HSE06+D3(BJ) run on Hf3S5Se [Cm, No. 8] finished: computed smallest direct gap = 1.636 eV, hole mass (harmonic mean over directions) = 0.530 m_e, shear modulus (Hill average) = 32.60 GPa, Young's modulus (Hill average) = 78.81 GPa, Poisson's ratio (Hill average) = 0.209 [observed: Hf3S5Se (alloy, P-3m1): band gap 1.73 eV (300 K, optical absorption edge)]
PBEsol+D3(BJ) run on CdZn3Se3Te [R3m, No. 160] finished: computed smallest direct gap = 0.565 eV
DD-RSH-CAM run on PdAl2F6 [Fm-3m, No. 225], on the lattice of PdTl2F6 finished: computed smallest direct gap = 3.323 eV
DD-r²SCANH run on NaLaSnO4 [P4/nmm, No. 129] finished: computed smallest direct gap = 5.232 eV
HISS run on Cd2Zn3S4Te [R3m, No. 160] finished: computed smallest direct gap = 0.771 eV
DD-r²SCANH run on Rb3BiSe4 [I-43m, No. 217] finished: computed smallest direct gap = 2.250 eV
PBEsol run on Cd5S3Te2 [I-4m2], -0.75% uniaxial strain along [001] finished: computed smallest direct gap = 0.463 eV
r²SCANh run on KScCdF6 [P312, No. 149] finished: computed smallest direct gap = 7.059 eV
WC run on LuAgOS [Cmme, No. 67], on the lattice of LuAuOS finished: computed smallest direct gap = 1.387 eV
LDA+U run on Mg3CdSe4 [R-3m] finished: computed smallest direct gap = 1.282 eV
DD-RSH-CAM run on SrCuSF [P4/nmm, No. 129] finished: computed smallest direct gap = 3.958 eV [observed: band gap 3.1 eV]
PBEsol run on SiTe2 [I-42d, No. 122] finished: computed smallest direct gap = 1.267 eV
HISS run on RbLiSnCl6 [P312, No. 149] finished: computed smallest direct gap = 5.138 eV
DSH run on Mg2HgI6 [C2/m, No. 12] finished: computed smallest direct gap = 3.095 eV
LDA run on TiAuGa [F-43m], -3.6% biaxial strain in the (001) plane, other dimensions held finished: computed smallest direct gap = 0.822 eV
DD-PBE0 run on SrPbLaTaO6 [Cm, No. 8] finished: computed smallest direct gap = 5.067 eV
DD-RSH-CAM+SOC run on Sr2InSbO6 [C2/m] finished: computed smallest direct gap = 5.090 eV [observed: Sr2InSbO6 (P21/c): band gap 4.2 eV (powder, diffuse reflectance)]
HSE06 run on SnC [P3m1, No. 156] finished: computed smallest direct gap = 1.671 eV
r²SCAN0 run on Al3As2P [P3m1] finished: computed smallest direct gap = 4.065 eV
DD-r²SCANH run on NaGaPbO4 [I-4, No. 82], on the lattice of NaGaGeO4 finished: computed smallest direct gap = 4.048 eV
LC-ωPBE+SOC run on In2O3 [P6_3/mmc, No. 194], at 2 GPa finished: computed smallest direct gap = 8.250 eV [observed: In2O3 (Ia-3) at ambient pressure: band gap 2.6 eV]
r2SCAN run on ZrO2 [C2/m, No. 12] finished: computed smallest direct gap = 4.995 eV [observed: ZrO2 (monoclinic, P21/c): smallest direct gap 5.3 eV (electron energy loss spectroscopy)]
B1WC run on Cs4ZnSb2 [R-3m, No. 166], on the lattice of Fr4ZnSb2 finished: computed smallest direct gap = 1.866 eV
SCAN0 run on YSeO3F [P2_1/m, No. 11], -1.5% uniaxial strain along [100] finished: computed smallest direct gap = 6.547 eV
DD-RSH-CAM+SOC run on AlVO4 [P2/c] finished: computed smallest direct gap = 3.731 eV
r2SCAN run on AlGa4N5 [I4/m] finished: computed smallest direct gap = 2.058 eV [observed: Al0.2Ga0.8N (alloy, P63mc): optical gap 3.88 eV (film, n-type, on sapphire, from transmission cut-off near 320 nm, nominal composition, optical transmission)]
HSE06 run on MgSc2O4 [Imma, No. 74] finished: computed smallest direct gap = 6.181 eV, shear modulus (Hill average) = 68.87 GPa, Young's modulus (Hill average) = 181.3 GPa, Poisson's ratio (Hill average) = 0.316, longitudinal speed of sound in a polycrystal = 8.441 km/s, transverse speed of sound in a polycrystal = 4.374 km/s
HSE06 run on Ag2ZnGeTe4 [I-4, No. 82], +2.4% shear strain between [100] and [001] finished: computed smallest direct gap = 0.849 eV
HSE06 run on SnZrSi2O7 [C2, No. 5] finished: computed smallest direct gap = 4.189 eV
HSE06 run on Sc3AlN4 [C2/m, No. 12], -0.75% biaxial strain in the (001) plane finished: computed smallest direct gap = 2.457 eV
HSE06+D3 run on LaH2I [P-3m1, No. 164], +5.4% shear strain between [11-20] and [0001] finished: computed smallest direct gap = 3.480 eV, energy relative to the unstrained cell = 0.783 meV/atom, shear stress = 0.216 GPa
DD-r²SCANH run on HfZr2SiC4 [P3m1], -0.75% biaxial strain in the (11-20) plane finished: computed smallest direct gap = 1.603 eV